crystal, space group, case, experiment, functional, remark, highest zone-center phonon frequency [cm-1]
Rb2LiYI6, No. 225, lattice fixed to that of Cs2LiYI6, -, DFT (PBEsol), without LO-TO splitting, 210
α-VIr, Cmmm, -, -, SevenNet-l3i5 (machine-learned potential), doubtful: it relaxed to a cell whose proportions differ from the given one's by over 8%; without LO-TO splitting, 268
TiNbNi2Zn2, No. 164, uniaxial [1-100] strain of -2%, -, r2SCAN meta-GGA, without LO-TO splitting, 319
Al7P3As4, No. 160, -, -, PET-OMAD-S (machine-learned potential), without LO-TO splitting, 447
YScIn2N4, No. 99, under biaxial strain of +2% in the (001) plane, -, HSE06 hybrid DFT, without LO-TO splitting, 660
HfW, No. 129, -, -, SG4, without LO-TO splitting, 185
SnTaS3Se, No. 156, -, -, rVV10, without LO-TO splitting, 333
wolframite-type nickel molybdate, No. 13, uniaxial [100] strain of +2.4%, "unstrained NiMoO4 (P2/c): highest zone-centre phonon 852 cm⁻¹ (polycrystal, 295 K, Raman spectroscopy)", HSE06 hybrid DFT, not the ground state; without LO-TO splitting, 889
magnesium sulfate, No. 31, -, "MgSO4 (Pnma): highest zone-centre phonon 1256 cm⁻¹ (powder, Raman spectroscopy)", r2SCAN meta-GGA, without LO-TO splitting, 1204
zirconium diselenide, No. 166, -, -, DFT-LDA, without LO-TO splitting, 251
ZrMo2VSi4, No. 25, -, -, DFT (PBEsol), without LO-TO splitting, 425
Mn2CoGe, F-43m, +1.5% uniaxial strain along [001], -, r2SCAN meta-GGA, without LO-TO splitting, 275
TaSiP2, No. 38, -, -, DFT (PBEsol), without LO-TO splitting, 463
FeB, Cmcm, +1.2% biaxial strain in the (001) plane, -, DFT (PBEsol), without LO-TO splitting, 760
Y2BiO2, No. 139, uniaxial [100] strain of +1.5%, -, r2SCAN meta-GGA, "doubtful: the k-mesh, or the interpolation on it, may be too coarse; without LO-TO splitting", 536
MoSi, No. 198, lattice fixed to that of VSi, -, MACE-MPA-0 (machine-learned potential), without LO-TO splitting, 462